Computed values

We ran HISS+SOC on Cu₂TiSTe₂ (C2/m) and found that its computed band gap is 0.7 eV.
Measurements on Ru (phase not stated) find a band gap of 0 eV (a metal, no gap). When fcc Ru is calculated with HSE06 hybrid DFT, the computed band gap is 0.0 eV.
We ran B3PW91 on B₇NP₆ (I4̄m2) (-3.6% [001] uniaxial strain, lateral dimensions fixed) and found that its computed band gap is 1.6 eV.
When LiGeP₂ (I4̄2d) is calculated with r2SCAN+SOC, the computed band gap is 0.0 eV.
When In2O3 (Ia-3) is measured, the band gap is 2.9 eV (cubic bixbyite, indirect). We ran TASK on bixbyite In₂O₃ (Ia3̄) and found that its computed band gap is 2.6 eV.
We ran DD-r2SCANH on K₂ZnSiS₄ (I4̄) and found that its computed band gap is 5.4 eV.
Measurements on AgGaTe2 (I-42d) find a band gap of 1.32 eV (chalcopyrite, 298 K, direct). When chalcopyrite AgGaTe₂ is calculated with evGW@r2SCAN, the computed band gap is 1.3 eV.
When Cs2AgBiBr6 (cubic double perovskite, Fm-3m) at ambient pressure is measured, the band gap is 2.05 eV (powder, UV-Vis absorption). We ran HSE06@PBE on cubic Cs₂AgBiBr₆ (external pressure of 1 GPa) and found that its computed band gap is 2.1 eV.
When Au3In (Pm-3m) is calculated with vdW-DF, the computed band gap is 0.0 eV.
We ran HSE06 hybrid DFT on SrSiF₆ (Fm3̄m) (fixed SrTiF₆ cell) and found that its computed band gap is 8.7 eV.
When HgMg₃S₂Se₂ (Pmm2) is calculated with LDA+U, the computed band gap is 1.2 eV.
When HfZrZnIn (I4/mmm) (external pressure of 10 GPa) is calculated with DFT (PBEsol), the computed band gap is 0.0 eV.